Task: estimate the r2SCAN result for lead aluminum oxide (Pb2Al2O5) (space group Ima2, #46).
Answer: net magnetization 0.0 μB per atom

Task: estimate the HSE06 result for KGe2N3 (space group Cmc21, #36).
Answer: computed minimum vertical gap between the valence and conduction bands 3.25 eV

Task: estimate the the study of a defect (r²SCAN+rVV10, against HSE06's band edges) result for Li replacing Be in zinc beryllium selenide (ZnBeSe2) (space group Pna21, #33).
Answer: E_f(defect) at E_F = (E_V + E_C)/2 for the most favorable chemical potentials -0.36 eV

Task: estimate the r2SCAN result for Tb2Cu7Ga3 intermetallic (space group P2/m, #10).
Answer: E_form -0.4 eV/atom

Q: What does r2SCAN give for vanadium molybdenum sulfide (V2Mo5S13) (space group R3, #146)?
A: The cell volume per atom is 18 Å³ per atom.

Task: estimate the r²SCAN+rVV10 result for the (110) surface of VS (space group Pmmn).
Answer: surface energy 2.0 J/m2

Q: What does HSE06 with charge correction, and PBE+U band edges corrected to HSE06 give for the C dopant in Al9Ga27N36?
A: The defect energy level relative to the valence band maximum is 1.138 eV.

Q: What does r2SCAN give for SrSc4TiRu4 intermetallic (space group P4/nmm, #129)?
A: The computed band-gap energy is 0.0 eV.

Task: estimate the PBE result for the −1.5% strained F-Si(O)(O)-S-Si-OH dimer.
Answer: ΔE(strain + steric) 0.77 eV per dimer and ionization energy 5.10 eV

Task: estimate the r²SCAN+rVV10 result for lithium magnesium technetium oxide (Li3MgTcO6) (space group C2, #5).
Answer: cell volume per atom 9 Å³ per atom

Q: What does r2SCAN give for the (21-31) facet of Sm3Ni2RuAl3 intermetallic (space group P-62m, #189) (spin polarisation off)?
A: The surface energy is 1.4 J/m2.

Task: estimate the golden rule with model ε(q) on k·p from HSE with spin-orbit coupling, exact exchange interpolated by composition result for −0.7%-strained InSb.
Answer: base-10 logarithm of the direct electron Auger coefficient -26.05 cm⁶/s and direct hole Auger coefficient Cp (log10) -26.16 cm⁶/s

Task: estimate the r²SCAN+rVV10 result for Al2GeSiSe6 (space group P1).
Answer: cell volume per atom 27 Å³ per atom

Q: What does r²SCAN, from the Fermi surface give for vanadium tungsten silicide (V7W3Si6) (space group P-62m, #189)?
A: The mean plasma energy ħω_p is 2.48 eV.

Q: What does VASP (PBEsol) give for 4H-SiC with aluminum doping of 10^18.9 cm⁻³ for a growth temperature of 2100 °C and an anion share of 0.8?
A: The log10 of the free hole concentration p in cm⁻³ is 18.16 and the solute supersaturation Δμ is -1.26 eV.

Q: What does r2SCAN give for the (107) facet of platinum silicide (Pt5Si2) (space group I4/mmm, #139)?
A: The surface energy is 1.6 J/m2.

Q: What does r²SCAN with spin-orbit coupling give for radium zinc phosphide (Ra2ZnP2) (space group Ibam, #72)?
A: The spin splitting at the top of the valence band with the r2SCAN meta-GGA is 0.000 meV, the α_R (VBM, r2SCAN) is 0.00 eV Å, the spin splitting at the bottom of the conduction band with the r2SCAN meta-GGA is 0.000 meV, the Rashba parameter at the conduction band minimum (r2SCAN) is 0.00 eV Å and the valence-band-edge valley splitting calculated with r²SCAN is 0.000 meV.

Q: What does PBE barriers and bonds in kinetic Monte Carlo give for Rh on Rh(100), at 530 K and 0.02 ML/s?
A: The log10 of the island density in cm⁻² is 12.56 and the uncovered fraction of the seed surface after depositing 1 ML is 12.2 %.

Task: estimate the PBEsol result for LaRhBi intermetallic (space group Pnma, #62).
Answer: computed band-gap energy 0.0 eV

Q: What does BEEF-vdW give for interstitial H in HfCoGa5 (space group P4/mmm)?
A: The binding energy E_b of one inserted H atom is -1.01 eV, the relaxation volume of one H interstitial is 4.3 Å3 and the change in total magnetic moment of the cell on adding one H atom is 0.00 μ_B.

Q: What does r²SCAN+rVV10 give for the (110) surface of La3InB (space group Pm-3m)?
A: The surface energy is 0.9 J/m2.

Task: estimate the r2SCAN result for LuBi2O4Cl (space group P4/mmm, #123).
Answer: net magnetization 0.0 μB per atom

Q: What does HSE06+D3 give for thorium nitride iodide (ThNI) (space group R-3m, #166)?
A: The net magnetization is 0.0 μB per atom.

Q: What does VASP (mBJ) give for 6 µm of 2H-BN, doped to 1e16 cm⁻³ (remark: an upper limit)?
A: The decimal logarithm of the current density due to tunnelling at breakdown is -20 A/cm².

Q: What does r2SCAN give for the (01-12) surface of geikielite (MgTiO3) (space group R-3)?
A: The surface energy is 1.3 J/m2.

Task: estimate the r2SCAN result for Cs6LaSc(AsO4)4 (space group C2/m).
Answer: E_form -2.2 eV/atom

Q: What does HSE06 give for zinc zirconium tantalum oxide (ZnZrTa2O8) (space group P2, #3)?
A: The computed band-gap energy is 5.3 eV.

Task: estimate the HSE06+D3 result for YSI (space group R-3m, #166).
Answer: computed band-gap energy 3.3 eV

Task: estimate the r2SCAN result for the Ca6AlSbO2 (101) surface (space group P4/mmm, #123).
Answer: surface energy 0.9 J/m2

Q: What does r2SCAN give for ZrVSi (space group P4/nmm)?
A: The E_form is -0.8 eV/atom.

Task: estimate the r2SCAN result for scheelite-type BaMoO4 (space group I41/a).
Answer: E_form -2.8 eV/atom
In experiments on it, the formation enthalpy is -373.8 kcal/mol (298 K).

Task: estimate the r²SCAN+rVV10 result for sulvanite (Cu3VS4).
Answer: cell volume per atom 19 Å³ per atom
Experiment gives it a volume of 19.59 Å³/atom (diffraction).